Computed values

tetragonal TiAg2Au (space group I4/mmm) | HSEsol | lowest q = 0 optical phonon frequency ν_opt (minus sign if imaginary): 111.4 cm-1
LaSc2Si3 (space group P4/mmm) | r2SCAN+SOC (remark: doubtful: it includes the strain energy of another functional's geometry) | E_f: -0.54 eV atom⁻¹
monoclinic Cu2ZnIn2Se5 (space group Cm) | r²SCAN | V/N: 24.2 Å3/atom
hexagonal InSeF (space group P6_3mc) | DD-r2SCANH | computed E_g: 1.29 eV
tetragonal LiZnPO4 (space group I-4), under uniaxial strain of -1% in the [100] direction | PBEsol | total energy per atom referenced to zero strain: 0.204 meV per atom | longitudinal stress in uniaxial tension (+) or compression (−): -0.543 GPa
rhombohedral Sn2Cd2ZnTe5 (space group R3m) | PBEsol | electron band mass: 0.58 m0
tetragonal W2RuPt (space group P4/mmm) | PBEsol | electrical resistivity at 300 K: 11.4 μΩ cm
cubic antiperovskite Ca3GeO (space group Pm-3m) | BEEF-vdW | V/N: 21.6 Å3/atom [expt.: volume = 21.14 Å³/atom (diffraction)]
BeZn2S2Se (space group P3m1) | GW (G₀W₀@HSE06) | computed E_g: 3.73 eV
tetragonal Rb2AsOF5 (space group I4mm), (110) plane strained biaxially by -1% | HISS | computed E_g: 6.51 eV
In3Al2N5 (space group I-4m2) | r2SCAN+D3(BJ)-ATM | computed E_g: 0.88 eV [expt.: Al0.40In0.60N (alloy, P63mc): optical gap = 2.3 eV (film, 298 K, apparent gap, high residual carrier concentration, optical transmittance)]
tetragonal Ba2MgS2I2 (space group I4/mmm) | BLYP+D3(BJ) | single-crystal elastic constant C13: 17.67 GPa | single-crystal elastic constant C33: 61.52 GPa | single-crystal elastic constant C44: 13.27 GPa | polycrystalline Poisson's ratio ν (Hill average): 0.267 | polycrystalline P-wave velocity: 3.732 km s⁻¹ | polycrystalline transverse sound velocity: 2.103 km s⁻¹
orthorhombic ordered Sn0.5Si0.5O2 (space group C222_1) | r²SCAN | shear modulus (VRH average): 16.98 GPa | Young's modulus (Voigt–Reuss–Hill average): 35.57 GPa | polycrystalline P-wave velocity: 3.138 km s⁻¹ | polycrystalline transverse sound velocity: 2.163 km s⁻¹ | Debye temperature Θ_D from the average sound velocity: 277.7 K
L21 VRu2Si | HSEsol (remark: not the ground state) | net magnetization: 0.25 μB/atom
MgZn4S4Se (space group R3m), +1% biaxial strain in the (0001) plane | PBEsol | V/N: 20.7 Å3/atom
orthorhombic Zr2TiSi6 (space group C222) | HSE06 (remark: doubtful: it includes the strain energy of another functional's geometry) | E_f: -0.53 eV atom⁻¹